First-principles data

## MoReS4 [Pm], sheet, 2 layers
r2SCAN+rVV10 results
work function: 4.58 eV

## zinc-blende GaP
CHGNet 0.3.0 (machine-learned potential) results
volume: 20.8 Å³ per atom
measured: volume 20.24 Å³/atom (diffraction)

## Se1 Te1 W1 [R3m, rhombohedral], 2D slab, 2-layer slab
PBE+D3(BJ) results
calculated band gap: 0.94 eV

## Mo1 Se2 Te2 W1 [P-6m2, hexagonal], neutral antisite Mo on the W sublattice, 24-site supercell
HSE06 results
remark: doubtful: the step to a band edge, which was taken from another method's bands, may not hold here
calculated widest gap near the Fermi level: 1.163 eV
calculated gap between filled and empty levels: 1.163 eV

## LaYO3 [P-3m1], P substituting for O (next to 4 Y), 1 in 18
LDA results
substitution energy: 7.99 eV

## (010)-oriented ordered Zr0.5Ti0.5Si2 surface [Amm2, orthorhombic], 3.6 Å thick
LDA results
work function: 4.58 eV

## ordered Li2Se0.5S0.5 [P4/mmm, tetragonal]
MS2 results
volume: 16.4 Å³ per atom

## HfTi2Si3C6 [P31m], neutral Hf-on-Ti antisite, 36-atom cell, from the pure elements
PBEsol results
remark: doubtful: it includes the strain energy of another functional's geometry
defect formation energy: 0.41 eV

## Ag3 Cd3 Sn2 [Pmm2, orthorhombic]
WC results
density of states within about 0.4 eV of the Fermi level: 0.338 states/eV per atom

## (010)-oriented Ba1 S2 Sn1 surface [P21/c, monoclinic], 6.2 Å thick
PBE results
ionization potential: 3.94 eV

## ordered Rb0.5K0.5H [R-3m, rhombohedral]
r2SCAN results
remark: doubtful
mean electron mass: 0.50 electron masses

## (010)-oriented Ag2 W3 surface [Fmmm, orthorhombic], 6.7 Å thick
PBEsol results
density of states within about 0.2 eV of the Fermi level: 0.614 states/eV per atom